First-principles data

PtCdInZn (space group P4mm) was studied in MACE-MPA-0 (machine-learned potential), where its volume equals 19 Å³ per atom.
Sr2HfTiO6 (space group I4/m) was studied in DFT (PBEsol), where its volume equals 13 Å³ per atom.
Within DFT (PBE), In3P2As (space group Imm2) is found to have a volume of 28 Å³ per atom.
Within rev-vdW-DF2, TaMoPt2Se8 (space group P-6m2) (+1.6% uniaxial strain along [1-100]) is found to have a volume of 21 Å³ per atom.
Hf2ZrTiO8 (space group P2) (uniaxially strained by +1.6% along [001]) was studied in DFT (PBE), where its volume equals 14 Å³ per atom.
inverse spinel MgGa2O4 (space group Imma) was studied in GFN1-xTB (tight binding), where its volume equals 11 Å³ per atom.
Fe3Co2Ni (space group Cmmm) (uniaxially strained by +1.5% along [100]) was studied in DFT (PBEsol), where its volume equals 11 Å³ per atom.
Within MACE-MPA-0 (machine-learned potential), stannite Cu2MnSnS4 (space group I-42m) (-0.75% (001) biaxial strain) is found to have a volume of 20 Å³ per atom.
Within Stillinger-Weber (force field), ordered ZnS0.5Te0.5 (space group P-4m2) is found to have a volume of 24 Å³ per atom.
ScHf2Nb (space group Pmm2) was studied in DFT (PBE), where its volume equals 22 Å³ per atom.
Within DFT (LDA), RuW2NbO8 (space group Cmmm) is found to have a volume of 11 Å³ per atom.
Within PET-OMat-S (machine-learned potential), Th2Ag (space group I4/mcm) is found to have a volume of 28 Å³ per atom. Measurements on it find a volume of 28.06 Å³/atom (diffraction).
HgSO4 (space group Pmn21) was studied in DFT (PBEsol), where its volume equals 13 Å³ per atom. Experimentally, HgSO4 (Pmn21) has a volume of 12.65 Å³/atom (diffraction).
Within PET-OMat-S (machine-learned potential), KBSe2 (space group Cm) (under 5 GPa) is found to have a volume of 22 Å³ per atom.
Within DFT (r2SCAN), W3Mo3PtAg (space group Pmmm) is found to have a volume of 16 Å³ per atom.
GeSnC (space group P3m1) was studied in DFT (PBEsol), where its volume equals 18 Å³ per atom.
Within PBE+D2, ordered NiAs0.5Sb0.5 (space group P-6m2) (under 4 GPa) is found to have a volume of 15 Å³ per atom.
Within SevenNet-l3i5 (machine-learned potential), SnSi2 (space group Imma) is found to have a volume of 25 Å³ per atom.
BaZnF4 (space group R-3m) was studied in DFT (PBE), where its volume equals 16 Å³ per atom. Experimentally, BaZnF4 (Cmc21) has a volume of 14.79 Å³/atom (50 K, diffraction).
CsInS2 (space group I4/mcm) was studied in DFT (PBEsol), where its volume equals 29 Å³ per atom.
NbW (space group Cmmm) was studied in DFT (PBE), where its volume equals 17 Å³ per atom.
ordered Ga1.5Al0.5O3 (space group Cm) (-1% (001) biaxial strain) was studied in GFN1-xTB (tight binding), where its volume equals 11 Å³ per atom.
Pb2TiMnO6 (space group P4/mmm) was studied in PET-OMat-S (machine-learned potential), where its volume equals 12 Å³ per atom.
ordered W0.5Mo0.5N (space group P-6m2) was studied in MACE-MPA-0 (machine-learned potential), where its volume equals 10 Å³ per atom.
Within r2SCAN+D3(BJ), Mo3ReS8 (space group Imm2) (+2% (010) biaxial strain) is found to have a volume of 18 Å³ per atom.
YSc4AlN6 (space group P4mm) was studied in MACE-MPA-0 (machine-learned potential), where its volume equals 12 Å³ per atom.
InCl (space group Cmcm) was studied in r2SCAN+rVV10, where its volume equals 28 Å³ per atom. In the lab, InCl (P213) shows a volume of 29.56 Å³/atom (diffraction).
TiRu2In (space group P4/mmm) was studied in DFT (PBEsol), where its volume equals 15 Å³ per atom.
SrBaHf2O6 (space group P4/mmm) (+0.8% (110) biaxial strain) was studied in CHGNet 0.3.0 (machine-learned potential), where its volume equals 15 Å³ per atom.
Li2BiPO6 (space group R3) was studied in MACE-MPA-0 (machine-learned potential), where its volume equals 11 Å³ per atom.
Within DFT (LDA), MgCd2S3 (space group P63mc) (+1% (10-10) biaxial strain) is found to have a volume of 24 Å³ per atom.
ordered SrSe0.25S0.75 (space group Pm-3m) was studied in MACE-MPA-0 (machine-learned potential), where its volume equals 29 Å³ per atom.